Computed values

DFT (PBEsol) run on Al₅Ga (C2/m) (remark: doubtful: the k-mesh, or the interpolation on it, may be too coarse) finished: unit-cell parameter b = 2.908 Å, unit-cell parameter c = 5.596 Å
DFT-LDA run on GaAlNP (P3m1), +1% uniaxial strain along [0001] (remark: without LO-TO splitting) finished: highest phonon wavenumber at q = 0 (without LO–TO splitting) = 548 cm-1
r2SCAN meta-GGA run on ordered In₀.₂₅Ga₀.₇₅P₀.₅Sb₀.₅ (R3m) finished: DOS near EF (about ±0.2 eV) = 0.029 states/eV per atom
DFT (PBEsol) run on ordered CsSn₀.₅Ge₀.₅I₃ (P4/m) finished: average volume per atom = 42.9 Å3/atom
PET-OMAD-S (machine-learned potential) run on ordered MgGe₀.₅Si₀.₅N₂ (Pc) finished: formation enthalpy = -1.00 eV per atom
DFT-LDA run on calcite-type scandium orthoborate finished: computed Eg (direct) = 4.040 eV
DFT (PBE) run on ordered Ta₀.₅Nb₀.₅C (P6̄), 10 GPa finished: change in cell volume = -3.867 %
SevenNet-l3i5 (machine-learned potential) run on Ba2PbSnO6 (P4/mmm) finished: average volume per atom = 15.6 Å3/atom
r2SCAN meta-GGA run on GePb₂ (Fm3̄m) finished: computed E_gap = 0.00 eV
DFT (PBEsol) run on ordered Sn₀.₃₇₅Si₀.₆₂₅ (Cm) finished: formation enthalpy = 0.18 eV per atom
DFT (PBEsol) run on HfMoO₅ (Pmn2₁), 4 GPa finished: maximum first-shell O–neighbour separation r_max = 2.021 Å, change in cell volume = -2.403 %
DFT (PBEsol) run on BaC2 (P6/mmm) finished: formation enthalpy = 1.11 eV per atom; vs lab value: BaC2 (I4/mmm): formation enthalpy = -0.259 eV/atom (298.15 K)
r2SCAN meta-GGA run on F₁₂K₄MnNi₃ (R3̄m) finished: max. atomic spin moment ms = 4.550 μ_B
MACE-MPA-0 (machine-learned potential) run on C₃HfVW (P3̄m1), 10 GPa finished: frequency of the lowest Γ-point optical mode (negative values denote imaginary frequencies) = 69.64 cm-1
DFT-LDA run on ordered Cd₀.₄Zn₀.₆S₀.₆Se₀.₄ (R3m) finished: conduction-band effective mass = 0.10 m0
PBE+D3 run on CsCl-type LiHg (Pm-3m) finished: average volume per atom = 17.4 Å3/atom; vs lab value: volume = 17.76 Å³/atom (diffraction)
revPBE run on rock-salt zirconium(IV) carbide finished: DOS near EF (about ±0.2 eV) = 0.153 states/eV per atom, mean Fermi velocity ⟨vF⟩ = 5.592 10⁵ m/s, GH = 158.0 GPa, Hill-averaged Young's modulus = 381.1 GPa, elastic stiffness c11 = 444.3 GPa, elastic stiffness c12 = 101.9 GPa; vs lab value: shear modulus = 162 GPa (298 K), Young's modulus = 400 GPa (B1), C11 = 472 GPa (single crystal, 298 K, carbon-deficient, ZrC0.89 to ZrC0.94), C12 = 98.7 GPa (rock salt, single crystal)
DFT-LDA run on HfN₃Nb₂ (P3̄m1) finished: DOS near EF (about ±0.2 eV) = 0.408 states/eV per atom
vdW-DF-C09 run on AsI₅Mg₄ (I4/mmm) finished: harmonic mean of the directional hole effective masses = 0.573 m0
r2SCAN+D3(BJ) run on strontium titanium trioxide (P6₃/mmc), (0001)-plane biaxial strain: +2.4% finished: harmonic mean of the directional hole effective masses = 1.528 m0, strain-induced change in total energy = 14.00 meV/atom, half-trace of the in-plane stress tensor (compression negative) = 7.407 GPa
PBE+U run on MnO₃Zr (R3c) finished: max. atomic spin moment ms = 4.590 μ_B
revPBE run on La2Zn3Sb4 (P-43m), at 1 GPa finished: computed E_gap = 0.78 eV
DFT (PBE) run on GaLaN₃Sc (P3m1) finished: crystal density = 6.246 g/cm³, mean NN distance = 2.296 Å, a-axis length = 3.360 Å, unit-cell parameter c = 8.036 Å, La-site bond length averaged over the 6 nearest neighbours = 2.516 Å
PBE+D3(BJ) run on FSbSn (P6̄m2) finished: formation enthalpy = -0.81 eV per atom